DFT results

Crystal  Space group  System  expt.  Functional  Remark  Result
cubic Ni7Zn6Ge2  Fd-3m  (110) surface  -  the study of adsorption in HSE06+D4 (starting from r2SCAN's structures)  -  adsorption energy E_ads of COOH calculated using HSE06 with the D4 dispersion correction -1.65 eV; HSE06+D4 adsorption energy difference (COOH minus HCOO) 0.43 eV; adsorption energy E_ads of HCOO calculated using HSE06 with the D4 dispersion correction -2.08 eV
trigonal AlSiTe3  P-31m  -  -  r2SCAN+rVV10  -  D_calc 4.97 g/cc; energy above the convex hull of competing phases -14 meV/atom; cohesive energy per atom 3.52 eV/atom
cubic trimanganese silicide  Fm-3m  -  ordered moment = 0.19 μB (single crystal, for Mn, single-crystal neutron diffraction)  r2SCAN meta-GGA  -  largest atom-resolved magnetic moment 3.08 Bohr magnetons; magnetic polarization J 0.26 T; modulus of the electron spin polarization P(E_F) 100 %; energy advantage of parallel spin alignment over the best alternative arrangement -124 meV per magnetic atom
Ti4CuAg  P4/mmm  -  -  r2SCAN meta-GGA  -  D_calc 6.22 g/cc; energy above the convex hull of competing phases 0 meV/atom; cohesive energy per atom 4.33 eV/atom; total DOS at the Fermi energy 0.57 per eV per atom
tetragonal Hf2TiN3  I4/mmm  Li_i  -  r2SCAN meta-GGA  -  binding energy of an extra lithium atom to the host lattice -4.04 eV; voltage for inserting one lithium atom -4.04 V; partial atomic volume of a single added Li atom 8.4 Å3; Δμ_tot of the cell upon incorporation of a single Li atom 0.00 Bohr magnetons
CoRu6In  P4/mmm  -  -  r2SCAN meta-GGA  the magnetic order is undecided  net magnetization 0.3 μB per atom
monoclinic AgCuHgSiS4  Pc  -  -  HSE06 hybrid DFT  -  calculated E_g 1.6 eV
orthorhombic Sc5PS4  Immm  -  -  r2SCAN+rVV10, for its lowest face  -  specific surface energy 0.87 J m⁻²; WF 2.90 eV
monoclinic Lu2Mo4O15  P21/c  C_i  -  r2SCAN, against HSE06's band edges  -  donor ionization energy 1.77 eV; acceptor level above the VBM 4.30 eV; ionization energy of the deepest defect level, measured from the nearer band edge 2.11 eV
tetragonal Pd2Ge  I4/mmm  -  -  r2SCAN meta-GGA  -  ΔE_f -0.4 eV/atom
cubic TlY3O6  Ia-3  -  -  derived from a search for surface states (r2SCAN)  -  fraction of the bulk semilocal band gap retained at the surface 91 %
TiCr2  Fd-3m  dilute Ge solute  -  r2SCAN meta-GGA  -  dissolution energy of germanium -0.88 eV; Ge dissolution enthalpy under solute-saturated conditions 1.13 eV; lattice volume change per dissolved germanium atom 2.8 Å3
trigonal CuZn35O36  P3m1  -  -  r2SCAN meta-GGA  the magnetic order is undecided  net magnetization 0.0 μB per atom
MgCd2O3  P-3m1  -  -  HSE06 hybrid DFT  -  net magnetization 0.0 μB per atom
MgZr3Pd12  P4/mmm  -  -  r2SCAN meta-GGA  -  ΔE_f -0.8 eV/atom
SrCa3O4  R-3m  -  -  r2SCAN+rVV10  -  atomic volume 14 Å^3/atom